DFT results

- Ge9Si2C (P3m1), neutral Ge vacancy (site 2 of 9), 48-atom cell: BEEF-vdW density of states within about 0.4 eV of the Fermi level 0.159 states/eV per atom
- iron (P6/mmm): PBEsol+SOC (remark: doubtful) density of states within about 0.4 eV of the Fermi level 1.214 states/eV per atom, largest spin moment on one atom 1.312 μB, largest orbital moment on one atom, in size 0.031 μB; vs measured: Fe (fcc, Fm-3m): ordered moment 0.7 μB (for Fe, metastable fcc phase)
- Hf₃ZrNi₂Ge₂Si₂ (Cm): r2SCAN meta-GGA density of states within about 0.4 eV of the Fermi level 0.468 states/eV per atom, energy of mixing from Hf2NiGeSi and Zr2NiGeSi in the C2/m structure 5.409 meV/atom
- LaYSc₂Zn₂In₂ (P-4m2): DFT (PBEsol) bulk modulus 65 GPa
- TiFePt₂, (100) thin film, thickness ≈ 8 Å, indexed as {110} in the underlying tetragonal cell, Ru substituted for the outermost Fe: DFT (PBEsol) density of states within about 0.2 eV of the Fermi level 0.936 states/eV per atom, spin polarisation near the Fermi level -19.73 %, largest spin moment on one atom 2.579 μB
- Ta₃Al₂C (P4₁32), substitutional thallium on the aluminum site (Tl_Al), 1 in every 16 substituted: r2SCAN meta-GGA substitution energy 2.06 eV
- MgSc₃N (P1): HSE06 hybrid DFT density of states within about 0.4 eV of the Fermi level 0.604 states/eV per atom
- La₂YIn₃Se₆ (C2/m): DFT (PBEsol) elastic Debye temperature 208.8 K, hole mass (harmonic mean over directions) 0.249 m_e
- MoPd₅ (Cmmm), neutral palladium-on-molybdenum antisite (Pd_Mo), 36-atom simulation cell: r2SCAN meta-GGA density of states within about 0.4 eV of the Fermi level 0.891 states/eV per atom
- Nb3VRh4In2 (Amm2): DFT (PBEsol) (remark: doubtful: the average over energy may be far from the value at the Fermi level itself, and can even change the other way) density of states within about 0.4 eV of the Fermi level 0.843 states/eV per atom
- TaWMo (I4mm), (100) surface, 12.7 Å film: r2SCAN+SOC surface energy 3.90 J/m²
- Ca₂AsI (R-3m), (11-20) facet, d_slab = 8.7 Å: r2SCAN+rVV10 electron affinity 2.29 eV
- RuRh₂Pt (I4/mmm), (1 0 0) facet, d_slab = 5.7 Å: r2SCAN meta-GGA surface energy 2.68 J/m²
- Ga5AlP5As (P1), S substituting for P (site 4 of 5), 1 in 10: r2SCAN meta-GGA lattice constant a 3.866 Å, lattice constant b 6.889 Å, lattice constant c 10.22 Å, mean distance from the doped site to its 4 nearest neighbours 2.440 Å, change in volume per atom 0.676 %
- YCuBC (P4/nmm), (100) surface, 3.5 Å film: HISS calculated band gap 0.00 eV
- Cu₃ScAl₂SiSe₈ (P-4): PET-OMat-S (machine-learned potential) formation energy -0.67 eV per atom
- Cs₂SnHg₂Te₄ (C2/m): DFT (PBEsol) elastic Debye temperature 133.6 K
- Rb₂ReBr₆ (Fm-3m), (1 1 1) facet, d_slab = 12.1 Å: DFT (PBEsol) (remark: not the ground state) largest spin moment on one atom 2.031 μB
- CuSiO3 (Pmma): DFT-LDA (remark: not the ground state) largest spin moment on one atom 0.629 μB
- BaPb₃O₄ (Pm): HSE06+D3 electron effective mass 0.44 electron masses
- Pb₂Sn₄S₃Se₃ (P2/m), (1 1 0) facet, d_slab = 10.8 Å: HSE06 hybrid DFT electron affinity 4.11 eV
- RbK₅P₂ (P3m1), substitutional germanium on the phosphorus site (Ge_P) (next to 8 K and 3 Rb), 1 in every 6 substituted: r2SCAN meta-GGA net spin moment of the cell 1.04 μB
- HfZrSe₃ (R-3): DFT (PBEsol) calculated band gap 0.00 eV
- InSnTe (R-3m): HSE06+D3(BJ) calculated band gap 0.28 eV
- InGaN₂ (Pm), substitutional cadmium on the gallium site (Cd_Ga) (site 2 of 3), 1 in every 6 substituted: PBEsol+D3(BJ) (remark: doubtful: it includes the strain energy of another functional's geometry) substitution energy 3.32 eV
- Sr₃Co₂O₄Cl₂ (I4/mmm), (1 0 1) facet, d_slab = 7.6 Å: r2SCAN meta-GGA surface energy 0.80 J/m²
- stishovite (silica) (P4₂/mnm), (0 0 1) facet, d_slab = 9.4 Å: DFT (PBEsol) surface energy 2.89 J/m²; vs measured: SiO2 (phase not stated): mean surface energy 0.307 J/m² (silica)
- Hf₂Sb (I4/mmm), (0 0 1) facet, d_slab = 9.4 Å: r2SCAN meta-GGA density of states within about 0.2 eV of the Fermi level 1.355 states/eV per atom
- α-BaCu₂Se₂: r2SCAN meta-GGA volume 21.7 Å³ per atom; vs measured: volume 21.78 Å³/atom (diffraction)
- cubic Laves phase CaRh₂, substitutional magnesium on the calcium site (Mg_Ca), 1 in every 8 substituted: PET-OMAD-S (machine-learned potential) substitution energy 0.56 eV
- Mg2Zn3S4Te (R3m), (11-20) surface, 7.9 Å film: N12 electron affinity 3.15 eV
- Ta₅Fe (P4/mmm): PBEsol+DMFT largest lasting moment of a d shell in the paramagnet 0.410 μB, largest instantaneous moment of a d shell 1.804 μB, mass enhancement of the quasiparticles 1.173